Computed values

GGA-PBEsol run on ordered CdS0.8Se0.2 (Imm2, #44) finished: cell volume per atom = 25.2 Å^3/atom
WC run on GaAl2P2As (P1, #1), neutral P vacancy (V_P) (site 2 of 4), 24-site supercell, all Δμ = 0 relative to the elemental phases (remark: doubtful: it includes the strain energy of another functional's geometry) finished: formation energy = 3.71 eV
GGA-PBEsol run on IrRh2Al3 (C2/m, #12) finished: lattice parameter a = 8.433 Å, unit cell dimension b = 5.951 Å, length of lattice vector c = 6.663 Å, mass per unit volume = 10.03 g/cm³, mean distance to the closest neighbouring atom = 2.569 Å, lattice angle β of the conventional cell = 108.5 degrees
LDA run on Sn2PtSSe5 (P3m1, #156), neutral Se on the Sn site (Se_Sn) (site 1 of 2), 36-site supercell, all Δμ = 0 relative to the elemental phases (remark: doubtful: it includes the strain energy of another functional's geometry) finished: formation energy = 1.43 eV
PBE+D3(BJ) run on BiSbSeTe2 (C2/m, #12), two-dimensional crystal, 1 layer thick finished: electron affinity = 4.34 eV
GGA-PBEsol run on AuSn2Sb2(001) surface (C2/c, #15), 9.8-Å-thick slab finished: electron work function = 4.23 eV
PET-MAD-S 1.6 (machine-learned potential) run on AgCuIn4 (I422, #97) finished: cell volume per atom = 21.0 Å^3/atom
RPBE run on PtGe2(001) surface (Pnnm, #58), 11.7-Å-thick slab finished: electron work function = 4.29 eV
PET-OMat-S (machine-learned potential) run on Fe7Co (Im-3m, #229), Ni substitutional on Co (Ni_Co), on 1 of 4 sublattice sites finished: energy of substitution = 0.22 eV
SCAN run on theta-Al2O3, neutral Al vacancy (V_Al) (6-fold site), supercell of 30 atoms finished: computed largest gap near EF = 5.323 eV, computed highest occupied to lowest unoccupied eigenvalue gap = 0.048 eV; vs experiment: undoped Al2O3 (θ, C2/m): band gap = 7.4 eV
HSE06@PBE run on CdTeMoO6 (P-421m, #113), two-dimensional crystal, 2-layer finished: computed minimum direct band gap = 4.724 eV; vs experiment: bulk CdTeMoO6 (tetragonal, P-421m): band gap = 3.59 eV
SevenNet-0 (machine-learned potential) run on PdPt3Ge4 (Pm, #6) finished: E_f = -0.49 eV per atom
MACE-MPA-0 (machine-learned potential) run on LaYSb2 (R-3m) finished: Voigt–Reuss–Hill shear modulus = 32.35 GPa, VRH Young's modulus = 80.80 GPa, C11 = 94.85 GPa, C12 = 29.14 GPa, C13 = 37.89 GPa, C33 = 83.16 GPa
r²SCAN run on YTaMoW3 (R3m, #160) finished: mean density of states in a window of roughly ±0.4 eV centred on EF = 0.448 states/eV per atom
LAK run on ordered Ge0.75Si0.25 (P-6m2, #187), neutral Ge vacancy (V_Ge) (site 3 of 3), in the germanium-rich limit, using a cell of 32 atoms finished: formation energy = 2.67 eV
LDA run on rammelsbergite (NiAs2) (Pnnm, #58), (100) facet, 11.7-Å-thick slab finished: electron work function = 4.98 eV
r²SCAN run on Ta2BP (R-3m, #166), neutral Ta vacancy (V_Ta), supercell of 28 atoms finished: mean density of states in a window of roughly ±0.4 eV centred on EF = 0.349 states/eV per atom
HSE06@PBE run on ordered Mg0.5Cd0.5Te(11-20) surface (R3m, #160), 6.9-Å-thick slab finished: computed minimum direct band gap = 2.591 eV
r²SCAN run on MgSiN2 (R-3m, #166), Li substitutional on Mg (Li_Mg), on 1 of 7 sublattice sites finished: energy of substitution = 1.69 eV
LDA run on InBAs2(11-20) surface (R3m, #160), 7.6-Å-thick slab (remark: doubtful: it includes the strain energy of another functional's geometry) finished: surface energy per unit area = 0.35 J/m2
vdW-DF run on CaHgBi (F-43m, #216), Zn substitutional on Hg (Zn_Hg), on 1 of 8 sublattice sites finished: mean density of states in a window of roughly ±0.4 eV centred on EF = 0.518 states/eV per atom
GGA-PBEsol run on HfSi(10-10) surface (P63/mmc, #194), 9.7-Å-thick slab finished: computed electronic band gap = 0.00 eV
r²SCAN run on InGa2Al3Te6, Zn substitutional on Ga (Zn_Ga) in a sheet, on 1 of 6 sublattice sites (remark: doubtful) finished: electron affinity = 4.80 eV
GGA-PBE run on Cd2Zn3S3Te2 (R3m) finished: lowest Γ-point phonon frequency excluding acoustic modes (imaginary reported as negative) = 25.28 1/cm
PET-OMat-S (machine-learned potential) run on BaSrTi2O6 (P4mm, #99), neutral Ti vacancy (V_Ti) (5-fold site), 30-site supercell, all Δμ = 0 relative to the elemental phases finished: formation energy = 14.05 eV
GGA-PBEsol run on PbGe2Si3C3Sn3 (Cm) finished: mean density of states in a window of roughly ±0.4 eV centred on EF = 0.240 states/eV per atom
GGA-PBEsol run on wurtzite ZnSe (P63mc, #186), I substitutional on Se (I_Se), 1-in-18 doping, with +2% equibiaxial strain parallel to (0001) finished: computed largest gap near EF = 1.195 eV, computed highest occupied to lowest unoccupied eigenvalue gap = 0.000 eV; vs experiment: undoped ZnSe (wurtzite, P63mc): band gap = 2.8 eV
LDA run on orpiment (As2S3) (P21/c), sheet, 2 layers finished: computed electronic band gap = 1.93 eV; vs experiment: bulk As2S3 (monoclinic alpha (orpiment), P21/c): band gap = 2.7 eV (optical absorption)
GGA-PBEsol run on Al3GaO6 (Cm), neutral Al vacancy (site 1 of 3), 30-atom cell finished: total magnetization of the cell = 3 μB, maximum local spin moment = 0.469 μB
vdW-DF-cx run on hexagonal La2O3 (P-3m1), (001) surface, 18.1 Å film finished: electron affinity = 1.51 eV; vs experiment: La2O3 (P-3m1): electron affinity = 1.9 eV
HSE06 run on LaYGeI2 (R3m, #160), two-dimensional crystal, 1 layer thick (remark: doubtful) finished: electron affinity = 4.40 eV
SCAN run on AlN (F-43m), (110) surface, 10.9 Å film finished: electron affinity = 2.84 eV; vs experiment: AlN (phase not stated): electron affinity = 1.9 eV (clean surface, approximate)